Calculated properties

monoclinic lithium orthovanadate (space group #12) (in the unit cell of Li3TaO4) was studied in HISS, where its computed E_g equals 3.49 eV. In the lab, unstrained Li3VO4 (Pmn21) shows an optical gap of 3.87 eV (single crystal, UV-visible transmission edge).
dreyerite (bismuth vanadate) ((001) in-plane biaxial strain of -0.8%) was studied in DFT (PBEsol), where its E(ε) − E(0) equals 1.099 meV per atom and its avg. in-plane stress (+ = tension) equals -1.570 GPa.